First-principles data

At the GGA-PBEsol level, rock-salt NaI shows an a of 6.392 Å, a density of 3.812 g/cm^3, a ⟨dNN⟩ of 3.196 Å, a min. I–1NN distance of 3.196 Å and a maximum distance from I to its first-shell neighbors of 3.196 Å. Measurements on it find a = 6.462 Å (NaCl structure) and a density of 3.67 g/cm³ (nominal density).
At the LDA level, ordered In0.5Ga0.5Sb (No. 156) (remark: without LO-TO splitting) shows a highest phonon wavenumber at q = 0 (without LO–TO splitting) of 211 cm⁻¹.
At the GGA-PBE level, NaYO2 (No. 166) shows a static εr of 15.5.
According to GGA-PBEsol, AgGaSeS (No. 24) ((001) in-plane biaxial strain of -3%) has a directionally averaged hole effective mass (harmonic mean) of 0.198 m_e, a strain-induced change in total energy of 8.473 meV per atom and an average of the two in-plane principal stresses (tension taken as positive) of -1.980 GPa.
According to MACE-MPA-0 (machine-learned potential), Li2BiNbO6 (R3) has a bulk elastic modulus of 100 GPa.
According to SevenNet-0 (machine-learned potential), Na2Cu2TeO6 (No. 12) has a formation energy of -1.14 eV per atom.
According to GGA-PBEsol, BaSrZr2O6 (No. 123) ((001) in-plane biaxial strain of +0.75%) has a cell volume per atom of 14.5 Å³/atom.
According to GGA-PBEsol, YSc2AlN4 (Cm) (+1.5% biaxial strain in the (100) plane, other dimensions held) has a directionally averaged hole effective mass (harmonic mean) of 0.444 m_e, a strain-induced change in total energy of 7.028 meV per atom and an average of the two in-plane principal stresses (tension taken as positive) of 6.613 GPa.
At the GGA-PBEsol level, CaTiMoO6 (No. 149) shows an a of 5.099 Å, a lattice constant c of 4.984 Å, a density of 4.141 g/cm^3 and a ⟨dNN⟩ of 1.968 Å.
According to revPBE, AlSbO3 (Pm-3m) has a calculated electronic band gap of 1.16 eV.
According to r²SCAN, CaAg (No. 63) has an a of 4.114 Å, a cell parameter along the b axis of 11.31 Å, a lattice constant c of 4.617 Å, a density of 4.572 g/cm^3 and a ⟨dNN⟩ of 3.016 Å. Experimentally, it has a = 4.052, b = 11.447, c = 4.644 Å (single crystal, single-crystal X-ray diffraction, on the paper's own axes).
At the LDA level, TiSi2C3 (No. 156) shows an average DOS within approximately ±0.2 eV of the Fermi level of 0.386 states/eV per atom.
At the HSE06@PBE level, WSeTe (No. 156) (-3.6% (0001) biaxial strain, out-of-plane dimension fixed) shows a calculated minimum direct band gap of 1.165 eV.
At the GGA-PBE level, CaCdZnS3 (No. 156) ((0001) in-plane biaxial strain of -2%) shows an a of 4.061 Å, a lattice constant c of 10.50 Å, a density of 3.475 g/cm^3, a ⟨dNN⟩ of 2.473 Å, a min. Cd–1NN distance of 2.532 Å and a maximum distance from Cd to its first-shell neighbors of 2.544 Å.
According to HSE06@PBE, ZrS2 (No. 14) has a calculated electronic band gap of 1.55 eV. When ZrS2 (P-3m1) is measured, the band gap is 1.82 eV.
At the CHGNet 0.3.0 (machine-learned potential) level, YZnIn (No. 74) ([010] axis strained uniaxially by +3%) shows a cell volume per atom of 22.6 Å³/atom.
At the rev-vdW-DF2 level, W3TaS6Se2 (No. 44) shows a formation energy of -0.96 eV per atom.
According to optB88-vdW, FePd3 (Pm-3m) (on the lattice of FeCo3) has a magnetization M of 0.96 μB/atom. In the lab, unstrained FePd3 (Cu3Au type, Pm-3m) shows a saturation moment per atom of 1.09 μB (0 K, ordered state).
According to SevenNet-0 (machine-learned potential), ordered AlSb0.5As0.5 (No. 115) has a second-order elastic constant C44 of 27.59 GPa, a νH of 0.327, a Vickers hardness HV from an empirical formula of 3.301 GPa, a longitudinal sound velocity vl (polycrystalline) of 4.663 km s⁻¹, a polycrystalline shear wave velocity of 2.362 km s⁻¹ and a θD from the mean sound velocity of 264.2 K.
At the r²SCAN level, TiV3O6 (No. 146) ((0001) in-plane biaxial strain of +1%) shows a total density of states (TDOS) at EF of 0.653 states/eV per atom, a spin polarization P close to the Fermi level of -2.62 % and a maximum local spin moment of 1.570 μ_B.
According to MACE-MPA-0 (machine-learned potential), ordered Ta0.25Nb0.75N (No. 44) ((001) in-plane biaxial strain of +1.2%) has a strain-induced change in total energy of 6.332 meV per atom and an average of the two in-plane principal stresses (tension taken as positive) of 7.729 GPa.
At the GGA-PBE level, InGaAl4N6 (No. 8) shows a calculated electronic band gap of 2.48 eV.
At the GGA-PBEsol level, ordered W0.5Mo0.5O3 (No. 99) (under 9 GPa) (remark: doubtful) shows a min. O–1NN distance of 1.716 Å.
At the PET-OMAD-S (machine-learned potential) level, Mg3Cd3S5Se (No. 156) shows a minimum optical phonon frequency ω_min at the Γ point (imaginary modes negative) of 46.37 cm⁻¹.
According to GGA-PBE, WAsI (No. 187) (remark: doubtful: it includes the strain energy of another functional's geometry) has a formation energy of 0.52 eV per atom.
According to CHGNet 0.3.0 (machine-learned potential), Al3InN2As2 (No. 156) (P3m1 configuration, 6% heteroatomic pairs) (remark: doubtful: it relaxed to a cell whose proportions differ from the given one's by over 8%) has a ΔE relative to the P3m1 ordered structure (22% unlike pairs) of -25.52 meV per atom.
At the GGA-PBE level, CaZrO3 (No. 156) ((0001) in-plane biaxial strain of -1%) shows a calculated minimum direct band gap of 3.405 eV.
At the GGA-PBEsol level, CdSiO3 (No. 155) shows a calculated electronic band gap of 1.68 eV. Measurements on CdSiO3 (P21/c) find a band gap of 5.1 eV (powder, 10 K, synchrotron UV-VUV luminescence excitation edge).
According to GGA-PBE, TaRhCo2 (P4/mmm) has a calculated electronic band gap of 0.00 eV.
According to PET-OMAD-S (machine-learned potential), In2AlNSb2 (I-4m2) has a cell volume per atom of 25.2 Å³/atom.
At the HSE03 level, Sc2AlN3 (No. 164) shows a calculated electronic band gap of 1.14 eV.
According to SevenNet-l3i5 (machine-learned potential), SrCaTi2O6 (No. 65) ((001) in-plane biaxial strain of +1%) has a cell volume per atom of 12.1 Å³/atom.